formula, space group, system, theory, computed widest gap in the density of states around EF [eV], computed electronic gap between occupied and empty levels [eV], observed
perovskite ZnGeO3, "Pnma, orthorhombic", "Ti_Ge, 12.5% Ti", HSE06 hybrid DFT, 4.320, 4.320, -
ScAl5N6, P3m1, -, DD-r2SCANH, 5.028, 5.028, -
Zn2Cd4Se5Te, "Cm, monoclinic", "H_i (q = 0), 36-atom cell", rev-vdW-DF2, 0.453, 0.000, -
TiAg2Cs2S4, "P42/mcm, tetragonal", -, evGW0@PBEsol, 3.258, 3.258, "optical gap = 2.44 eV (at an unstated temperature, from optical measurements)"
In2SeS, P3m1, "Te substituting for Se (site 2 of 3), 1 in 9", HSE06+D3(BJ), 1.246, 1.246, -
ilmenite-type MgGeO3, -, -, GGA-PBEsol, 3.869, 3.869, "MgGeO3 (Pbca): optical gap = 5.68 eV (polycrystal, 295 K, diffuse reflectance)"
stannite CdCu2GeSe4, -, "Sb_Ge, 1 in 4", HSE06 hybrid DFT, 0.249, 0.000, "undoped CdCu2GeSe4 (α, stannite type, I-42m): band gap = 1.2 eV"
MgBaTe2O7, "Ama2, orthorhombic", "Sr_Ba, 1 in 4", r2SCANh, 3.633, 3.633, -